Calculated properties

Task: estimate the PBE result for MnHgSe₂ [Cm, no. 8] (+3% uniaxial strain parallel to [001]).
Answer: total magnetic moment per atom 0.00 Bohr magnetons per atom

Q: What does r2SCAN give for Nb3VO8 [Cmmm] (+2.4% uniaxial strain along [001], other dimensions held)?
A: The total magnetic moment per atom is 0.33 Bohr magnetons per atom.

Q: What does rev-vdW-DF2 give for MnVN₂Br₂ [P-6m2, no. 187]?
A: The total magnetic moment per atom is 0.89 Bohr magnetons per atom.

Task: estimate the PBE result for KTiOSe [Pmm2, no. 25] (+1.5% biaxial (100) strain at constant perpendicular cell length).
Answer: total magnetic moment per atom 0.25 Bohr magnetons per atom

Task: estimate the PBEsol result for CuMnO₂ [P-1, no. 2] (under 2.5 GPa pressure).
Answer: total magnetic moment per atom 0.00 Bohr magnetons per atom

Q: What does r2SCAN give for Sr₂CrTiO₆ [Fm-3m, no. 225]?
A: The total magnetic moment per atom is 0.20 Bohr magnetons per atom.

Q: What does PBEsol give for CdCePd [P-62m, no. 189] (with the lattice vectors of MgCePd) (remark: doubtful)?
A: The total magnetic moment per atom is 0.20 Bohr magnetons per atom.

Q: What does r2SCAN give for La₂MnVO₆ [P2₁/c, no. 14]?
A: The total magnetic moment per atom is 0.60 Bohr magnetons per atom.

Task: estimate the PBE result for ordered W₀.₅Mo₀.₅Co₃ [P-6m2, no. 187] (under 5 GPa pressure).
Answer: total magnetic moment per atom 0.19 Bohr magnetons per atom

Task: estimate the r2SCAN result for Pb₂FeNbO₆ [Pmm2, no. 25].
Answer: total magnetic moment per atom 0.50 Bohr magnetons per atom

Q: What does PBEsol give for CoCuAl₂ [P4/mmm, no. 123] (under 6 GPa pressure) (remark: doubtful)?
A: The total magnetic moment per atom is 0.06 Bohr magnetons per atom.

Task: estimate the PBE+U result for K₂CuNiF₆ [P4mm, no. 99].
Answer: total magnetic moment per atom 0.00 Bohr magnetons per atom

Q: What does PBE give for WTiV₂S₈ [C2/m, no. 12]?
A: The total magnetic moment per atom is 0.09 Bohr magnetons per atom.

Q: What does PBEsol+U give for CuCrSnS4 [Imma] (+1.5% shear strain between [100] and [001])?
A: The total magnetic moment per atom is 0.00 Bohr magnetons per atom.

Task: estimate the PBEsol result for a sheet of MnSSe.
Answer: total magnetic moment per atom 0.87 Bohr magnetons per atom

Task: estimate the PBE result for Ru2FeNi [C2/m] (-1.2% biaxial strain in the (001) plane).
Answer: total magnetic moment per atom 0.52 Bohr magnetons per atom

Task: estimate the LDA result for SbVSe₄ [P-6m2, no. 187].
Answer: total magnetic moment per atom 0.10 Bohr magnetons per atom

In the lab, unstrained ZnCr2S4 (Fd-3m) shows a saturation moment per atom of 0.8571 μB (single crystal, in a saturating field, 1.5 K, pulsed-field magnetisation).
Task: estimate the PBEsol result for spinel zinc thiochromite (with the lattice vectors of ZnAl₂S₄).
Answer: total magnetic moment per atom 0.86 Bohr magnetons per atom

Task: estimate the PBE result for TiVO₄ [I-4m2, no. 119] (applied [110]–[001] shear of +6.75%).
Answer: total magnetic moment per atom 0.17 Bohr magnetons per atom

In the lab, Ni3Fe (Cu3Au type, Pm-3m) shows a saturation moment per atom of 1.2 μB (0 K, ordered state).
Task: estimate the PBEsol result for Ni₃Fe [C2/m, no. 12].
Answer: total magnetic moment per atom 1.11 Bohr magnetons per atom

Q: What does PBE give for SrNi₂Ag₆In₃ [P6/mmm, no. 191]?
A: The total magnetic moment per atom is 0.00 Bohr magnetons per atom.

Task: estimate the r2SCAN result for Zr2Fe3Ga [P63/mmc].
Answer: total magnetic moment per atom 0.65 Bohr magnetons per atom

Q: What does HSE06 give for ZrRuN₂ [P4/mmm, no. 123] (with the lattice vectors of ZrCrN₂)?
A: The total magnetic moment per atom is 0.07 Bohr magnetons per atom.

Q: What does PBE give for cobalt aluminide [R-3m, no. 166] (FM)?
A: The total magnetic moment per atom is 0.34 Bohr magnetons per atom.